DFT results

gamma-magnesium orthogermanate
functional: r2SCAN0, of the electrons alone, at long wavelengths
optical birefringence: 0.000
optical index n: 1.722
experiment: refractive index 1.769 (powder, at 589 nm, grain immersion in white light)

KCaSiO3(OH) (P21)
functional: r2SCANh, of the electrons alone, at long wavelengths
optical birefringence: 0.013
optical index n: 1.614

silver(I) sulfite (P2$_{1}$/c, monoclinic)
functional: r2SCAN, of the electrons alone, at long wavelengths
optical birefringence: 0.144
optical index n: 2.061

delafossite copper tantalum nitride
functional: r2SCAN, of the electrons alone, at long wavelengths
optical birefringence: 0.405
optical index n: 3.656

M-fergusonite lutetium orthoniobate
functional: HSE06, of the electrons alone, at long wavelengths
optical birefringence: 0.111
optical index n: 2.075

TmAgS$_{2}$ (I4$_{1}$md, tetragonal)
functional: r2SCANh, of the electrons alone, at long wavelengths
optical birefringence: 0.114
optical index n: 2.533

Ba2CuO3 (Immm)
functional: HSE06, on the structure from r2SCAN+rVV10, of the electrons alone, at long wavelengths
optical birefringence: 0.381
optical index n: 2.136

niobium oxide phosphate (P4/n, tetragonal)
functional: r2SCAN, of the electrons alone, at long wavelengths
optical birefringence: 0.029
optical index n: 1.953

YAgF$_{4}$ (P4/mmm, tetragonal)
functional: PBE0, of the electrons alone, at long wavelengths
optical birefringence: 0.004
optical index n: 1.557

Ba$_{2}$Nb$_{2}$O$_{7}$ (P$\bar{1}$, triclinic)
functional: r2SCAN, of the electrons alone, at long wavelengths
optical birefringence: 0.037
optical index n: 1.822

Pb$_{2}$Ti$_{3}$O$_{8}$ (P2$_{1}$/m, monoclinic)
functional: r2SCANh, of the electrons alone, at long wavelengths
optical birefringence: 0.085
optical index n: 2.288

scheelite strontium tungsten oxide (I4$_{1}$/a, tetragonal)
functional: r2SCANh, of the electrons alone, at long wavelengths
optical birefringence: 0.008
optical index n: 1.805
experiment: refractive index 1.8696 (scheelite, at 546.1 nm, in the basal plane)

Mg$_{2}$Ge$_{3}$O$_{8}$ (C2/m, monoclinic)
functional: r2SCAN, of the electrons alone, at long wavelengths
optical birefringence: 0.146
optical index n: 1.815

potassium tetraoxorhenate(VII) (I4$_{1}$/a, tetragonal)
functional: HSE06, of the electrons alone, at long wavelengths
optical birefringence: 0.031
optical index n: 1.572
experiment: refractive index 1.643 (tetragonal, at 589 nm)

anhydrite (anhydrous calcium sulfate)
functional: r2SCAN, of the electrons alone, at long wavelengths
optical birefringence: 0.057
optical index n: 1.608
experiment: size of the birefringence 0.044 (anhydrite, at 589 nm), refractive index 1.569 (orthorhombic, single value listed)

ordered Ba$_{0.25}$Ca$_{0.75}$TiO$_{3}$ (P4/mmm, tetragonal)
functional: r2SCANh, of the electrons alone, at long wavelengths
optical birefringence: 0.004
optical index n: 2.293

chalcopyrite BeSiSb$_{2}$
functional: HSEsol, of the electrons alone, at long wavelengths
optical birefringence: 0.011
optical index n: 3.388

Mg$_{2}$HgTe$_{3}$ (Imm2, orthorhombic)
functional: HSEsol, of the electrons alone, at long wavelengths
optical birefringence: 0.070
optical index n: 2.538

Sr5Nb4O15 (P-3c1)
functional: r2SCANh, of the electrons alone, at long wavelengths
optical birefringence: 0.129
optical index n: 2.068

InAl3N4 (Cm)
functional: r2SCAN, of the electrons alone, at long wavelengths
optical birefringence: 0.067
optical index n: 2.194

Sc$_{2}$In$_{4}$O$_{9}$ (P$\bar{3}$c1, trigonal)
functional: r2SCAN, of the electrons alone, at long wavelengths
optical birefringence: 0.062
optical index n: 2.081

bismuth tungsten oxide (Aea2, orthorhombic)
functional: r2SCAN, of the electrons alone, at long wavelengths
optical birefringence: 0.047
optical index n: 2.379

lithium gadolinium double molybdate (P2/c, monoclinic)
functional: HSE06, on the structure from r2SCAN+U, of the electrons alone, at long wavelengths
optical birefringence: 0.067
optical index n: 2.027
experiment: LiGdMo2O8 (scheelite, I41/a): refractive index 1.95 (single crystal, approximate, both polarisations)

MgTa$_{2}$N$_{4}$ (Cmcm, orthorhombic)
functional: HSE06, of the electrons alone, at long wavelengths
optical birefringence: 0.433
optical index n: 3.018

Co3Al2Si3O12 (Ia-3d)
functional: HSE06, on the structure from r2SCAN+U, of the electrons alone, at long wavelengths
optical birefringence: 0.000
optical index n: 1.841

Ca$_{3}$ZnO$_{4}$ (P4/mmm, tetragonal)
functional: r2SCANh, of the electrons alone, at long wavelengths
optical birefringence: 0.010
optical index n: 1.930

Mg$_{2}$VO$_{3}$ (P$\bar{3}$m1, trigonal)
functional: HSE06, on the structure from r2SCAN, of the electrons alone, at long wavelengths
optical birefringence: 0.133
optical index n: 1.938

ordered Mg$_{0.5}$Hg$_{0.5}$Te (I$\bar{4}$2d, tetragonal)
functional: r2SCANh, of the electrons alone, at long wavelengths
optical birefringence: 0.024
optical index n: 2.684

Li$_{5}$Fe$_{3}$As$_{2}$O$_{10}$ (P1, triclinic)
functional: HSE06, on the structure from r2SCAN+U, of the electrons alone, at long wavelengths
optical birefringence: 0.102
optical index n: 1.959

Sr$_{3}$Ge$_{2}$O$_{7}$ (I4/mmm, tetragonal)
functional: r2SCANh, of the electrons alone, at long wavelengths
optical birefringence: 0.008
optical index n: 1.933

LuWO$_{4}$ (P$\bar{1}$, triclinic)
functional: r2SCAN+U, of the electrons alone, at long wavelengths
optical birefringence: 0.502
optical index n: 2.371

Lu$_{6}$TeO$_{12}$ (R$\bar{3}$, rhombohedral)
functional: r2SCAN, of the electrons alone, at long wavelengths
optical birefringence: 0.022
optical index n: 1.990